First-principles data

hcp hafnium [P6<sub>3</sub>/mmc, no. 194] | DFT (PBE) | isotropic shear modulus 55.9 GPa | isotropic Young's modulus 143 GPa | aggregate Poisson's ratio 0.278 | elastic stiffness constant C<sub>11</sub> 181 GPa | elastic stiffness constant C<sub>12</sub> 69.4 GPa | elastic stiffness constant C<sub>13</sub> 67.6 GPa [experiment: shear modulus = 56 GPa (hcp, polycrystal, 298 K), Young's modulus = 140 GPa (298 K), Poisson's ratio = 0.26 (hcp, 298 K), C11 = 181 GPa (hcp, single crystal), C12 = 77.2 GPa (single crystal, 298 K), C13 = 65.8 GPa (hcp, single crystal, 73 K, contains 4.1 mass% Zr)]
Re<sub>2</sub>P [Pnma, no. 62] | vdW-DF2 | isotropic shear modulus 146 GPa | isotropic Young's modulus 362 GPa | aggregate Poisson's ratio 0.237 | elastic stiffness constant C<sub>11</sub> 503 GPa | elastic stiffness constant C<sub>12</sub> 155 GPa | elastic stiffness constant C<sub>13</sub> 138 GPa
samarium aluminate perovskite | optB86b-vdW | isotropic shear modulus 117 GPa | isotropic Young's modulus 292 GPa | aggregate Poisson's ratio 0.244 | elastic stiffness constant C<sub>11</sub> 297 GPa | elastic stiffness constant C<sub>12</sub> 104 GPa | elastic stiffness constant C<sub>13</sub> 113 GPa [experiment: shear modulus = 123 GPa (perovskite, isotropic aggregate value)]
terbium tetraboride [P4/mbm, no. 127] | revPBE+D3 | isotropic shear modulus 155 GPa | isotropic Young's modulus 365 GPa | aggregate Poisson's ratio 0.176 | elastic stiffness constant C<sub>11</sub> 468 GPa | elastic stiffness constant C<sub>12</sub> 79.4 GPa | elastic stiffness constant C<sub>13</sub> 35.4 GPa
zinc-blende ZnTe | SCAN | isotropic shear modulus 25.3 GPa | isotropic Young's modulus 64.8 GPa | aggregate Poisson's ratio 0.281 | elastic stiffness constant C<sub>11</sub> 71.6 GPa | elastic stiffness constant C<sub>12</sub> 38.3 GPa | elastic stiffness constant C<sub>13</sub> 38.3 GPa [experiment: shear modulus = 23.5 GPa, Young's modulus = 61.1 GPa, Poisson's ratio = 0.31, C11 = 71.5 GPa (cubic, single crystal, 298 K), C12 = 40.9 GPa (cubic)]
hercynite (iron aluminate) | rev-vdW-DF2 | isotropic shear modulus 71.2 GPa | isotropic Young's modulus 190 GPa | aggregate Poisson's ratio 0.335 | elastic stiffness constant C<sub>11</sub> 244 GPa | elastic stiffness constant C<sub>12</sub> 166 GPa | elastic stiffness constant C<sub>13</sub> 166 GPa [experiment: shear modulus = 84.5 GPa (single crystal, MHz ultrasonics), Poisson's ratio = 0.324 (spinel, 298 K, Hill average from single-crystal constants, ultrasonic pulse), C11 = 266 GPa (hercynite, spinel, single crystal, 298 K), C12 = 182.5 GPa (single crystal, MHz ultrasonics)]
scheelite-type zirconium germanate | r²SCAN0 | isotropic shear modulus 108 GPa | isotropic Young's modulus 283 GPa | aggregate Poisson's ratio 0.309 | elastic stiffness constant C<sub>11</sub> 454 GPa | elastic stiffness constant C<sub>12</sub> 193 GPa | elastic stiffness constant C<sub>13</sub> 151 GPa
LiCrGe2O6 [P21/c] | AM05 | isotropic shear modulus 56.4 GPa | isotropic Young's modulus 143 GPa | aggregate Poisson's ratio 0.264 | elastic stiffness constant C<sub>11</sub> 186 GPa | elastic stiffness constant C<sub>12</sub> 82.7 GPa | elastic stiffness constant C<sub>13</sub> 67.1 GPa
tistarite (titanium(III) oxide) | DFT (r2SCAN) | isotropic shear modulus 97.3 GPa | isotropic Young's modulus 256 GPa | aggregate Poisson's ratio 0.315 | elastic stiffness constant C<sub>11</sub> 358 GPa | elastic stiffness constant C<sub>12</sub> 158 GPa | elastic stiffness constant C<sub>44</sub> 112 GPa [experiment: shear modulus = 94.51 GPa (α-Al2O3 type, 296 K, Hill average of single-crystal constants, ultrasonic pulse), Poisson's ratio = 0.303 (α-Al2O3 type, 300 K, Hill average of single-crystal constants, ultrasonic pulse)]
zirconium tin carbide MAX phase | r²SCAN+D3 | isotropic shear modulus 89.9 GPa | isotropic Young's modulus 223 GPa | aggregate Poisson's ratio 0.238 | elastic stiffness constant C<sub>11</sub> 247 GPa | elastic stiffness constant C<sub>12</sub> 69.4 GPa | elastic stiffness constant C<sub>13</sub> 97.0 GPa [experiment: Young's modulus = 178 GPa (211 MAX phase)]
niobium tin carbide MAX phase | revPBE | isotropic shear modulus 78.7 GPa | isotropic Young's modulus 202 GPa | aggregate Poisson's ratio 0.283 | elastic stiffness constant C<sub>11</sub> 250 GPa | elastic stiffness constant C<sub>12</sub> 94.0 GPa | elastic stiffness constant C<sub>13</sub> 117 GPa [experiment: Young's modulus = 216 GPa]
B3 aluminum arsenide | vdW-DF-cx | isotropic shear modulus 40.1 GPa | isotropic Young's modulus 101 GPa | aggregate Poisson's ratio 0.262 | elastic stiffness constant C<sub>11</sub> 107 GPa | elastic stiffness constant C<sub>12</sub> 53.1 GPa | elastic stiffness constant C<sub>13</sub> 53.1 GPa [experiment: shear modulus = 44 GPa, Young's modulus = 116 GPa, Poisson's ratio = 0.3 (zincblende), C11 = 119.9 GPa (zincblende), C12 = 57.2 GPa (zinc blende, 300 K)]
NiSO4·H2O [C2/c] | BLYP | isotropic shear modulus 31.4 GPa | isotropic Young's modulus 79.3 GPa | aggregate Poisson's ratio 0.263 | elastic stiffness constant C<sub>11</sub> 133 GPa | elastic stiffness constant C<sub>12</sub> 57.0 GPa | elastic stiffness constant C<sub>13</sub> 30.6 GPa
wurtzite CdS [P63mc] | r²SCAN+D3 | isotropic shear modulus 16.2 GPa | isotropic Young's modulus 44.8 GPa | aggregate Poisson's ratio 0.381 | elastic stiffness constant C<sub>11</sub> 85.7 GPa | elastic stiffness constant C<sub>12</sub> 54.9 GPa | elastic stiffness constant C<sub>13</sub> 47.3 GPa [experiment: shear modulus = 15 GPa, Young's modulus = 42 GPa, Poisson's ratio = 0.38 (hexagonal, polycrystal, 293 K), C11 = 90.7 GPa, C12 = 53.21 GPa (hexagonal, single crystal, 298 K), C13 = 45.67 GPa (wurtzite, single crystal, 300 K, adiabatic)]
carobbiite (potassium fluoride) | BEEF-vdW | isotropic shear modulus 16.1 GPa | isotropic Young's modulus 40.2 GPa | aggregate Poisson's ratio 0.248 | elastic stiffness constant C<sub>11</sub> 54.9 GPa | elastic stiffness constant C<sub>12</sub> 12.5 GPa | elastic stiffness constant C<sub>13</sub> 12.5 GPa [experiment: shear modulus = 16.7 GPa (isotropic average of measured elastic constants), Young's modulus = 41 GPa, Poisson's ratio = 0.28, C11 = 65 GPa (cubic, single crystal, 298 K), C12 = 14.6 GPa (NaCl structure, single crystal, 298 K, adiabatic, ultrasonic)]
LuNi2B2C [I4/mmm] | DFT-LDA | isotropic shear modulus 82.7 GPa | isotropic Young's modulus 221 GPa | aggregate Poisson's ratio 0.335 | elastic stiffness constant C<sub>11</sub> 317 GPa | elastic stiffness constant C<sub>12</sub> 192 GPa | elastic stiffness constant C<sub>13</sub> 161 GPa [experiment: C11 = 293.9 GPa (77 K, ultrasonic phase method), C12 = 163.4 GPa (77 K, ultrasonic phase method)]